| Crystal | Space group | Case | Functional | Remark | Result | experiment |
|---|---|---|---|---|---|---|
| boron nitride (BN) | F-43m | (110) surface plane, 15.3 Å thick layer | HSE06@PBE | - | ionization energy 7.58 eV | - |
| CdSiNSb | P3m1 | (11-20) surface, 5.9 Å film | r2SCAN meta-GGA | - | surface energy 0.50 J/m² | - |
| BiLa2O2 | I4/mmm | carbon-on-oxygen substitution, 10% C substitution | GGA-PBEsol | - | lattice constant a 4.032 Å; lattice constant c 14.36 Å; mean distance from the doped site to its 4 nearest neighbours 2.344 Å; change in volume per atom 2.278 % | - |
| Fe3Mo3N | Fd-3m | neutral vacancy on the iron sublattice (6-fold site), supercell size: 28 atoms | GGA-PBE | not the ground state | mean outward shift of the defect site's first shell of neighbours -0.129 Å; largest shift of a host atom 0.160 Å | - |
| BiSb3Se2Te2S2 | Cm | - | PBE+D3(BJ) | - | formation energy -0.24 eV per atom | - |
| Al4GaInN6 | Cm | - | GGA-PBE | doubtful | hole mass (harmonic mean over directions) 1.323 m_e | - |
| Pb2HfTiO6 | P4/mmm | - | GGA-PBEsol | - | formation energy -2.47 eV per atom | - |
| cubic Laves phase HfZn2 | - | - | GGA-PBEsol | - | density of states within about 0.4 eV of the Fermi level 0.909 states/eV per atom | - |
| Co2Mo2Ni | I4/mmm | - | DFT-LDA | - | magnetic moment 0.47 μB per atom | - |
| indium monophosphide (InP) | - | (110) surface plane, 16.8 Å thick layer | Vashishta (force field) | - | surface energy 0.60 J/m² | surface energy = 0.86 J/m² (single crystal, (110) face, indentation bend fracture) |
| MoSTe | - | neutral vacancy on the tellurium sublattice in a sheet, 36-atom supercell, elemental reference states | GGA-PBE | doubtful | formation energy 1.61 eV | - |
| MoN2W | Imm2 | (100) surface plane, 4.3 Å thick layer | r2SCAN+rVV10 | - | calculated band gap 0.00 eV | - |
| Al3GaSe3Te | Cm | - | DFT-LDA | - | hole mass (harmonic mean over directions) 0.321 m_e | - |
| HgIn2Te4 | C2 | - | MACE-MPA-0+D3(BJ) (machine-learned potential) | - | volume 34.8 Å³ per atom | HgIn2Te4 (I-4): volume = 33.81 Å³/atom (diffraction) |
| chalcopyrite ZnGeP2 | I-42d | (110) surface, 5.8 Å film | HSE06@PBE | - | calculated smallest direct gap 0.993 eV | bulk ZnGeP2 (chalcopyrite, I-42d): smallest direct gap = 2.37 eV (298 K) |
| chalcopyrite silver aluminium diselenide | I-42d | (110) surface plane, 4.3 Å thick layer | GGA-PBE | - | ionization energy 6.14 eV | - |